First-principles data

| crystal | space group | theory | remark | formation energy [eV/atom] | lab value |
|---|---|---|---|---|---|
| K<sub>2</sub>NaNbSe<sub>4</sub> | I-42m, #121 | r2SCAN | - | -1.3 | - |
| As<sub>4</sub>CdO<sub>14</sub>Zn<sub>3</sub> | P1, #1 | r2SCAN | - | -1.5 | - |
| CdZn3SeTe2S | Pm | PET-MAD-S 1.6 (machine-learned potential) | - | -0.7 | - |
| rock-salt GaN | Fm-3m | PBEsol | - | -0.2 | GaN (P63mc): formation enthalpy = -100 kJ/mol |
| GaSi<sub>3</sub>W<sub>2</sub> | P4mm, #99 | SCAN | - | -0.2 | - |
| BaGa3Si | I4mm | HSE06 | doubtful: it includes the strain energy of another functional's geometry | -0.4 | - |
| As<sub>2</sub>Nb<sub>3</sub>P<sub>2</sub>Ta | Cm, #8 | PBEsol | - | -0.9 | - |
| Ba<sub>2</sub>NaOSb | P4/mmm, #123 | MACE-MPA-0 (machine-learned potential) | - | -1.5 | - |
| BCa<sub>2</sub>Ir | R3m, #160 | PBEsol | - | -0.4 | - |
| AlInTa<sub>2</sub> | I-4m2, #119 | WC | - | 0.1 | - |
| AlAsC<sub>2</sub>Nb<sub>4</sub> | P-6m2, #187 | MACE-MPA-0 (machine-learned potential) | - | -0.6 | - |
| Fe<sub>2</sub>Ge<sub>4</sub>IrRuSr<sub>2</sub> | C222, #21 | PET-OMat-S (machine-learned potential) | - | -0.4 | - |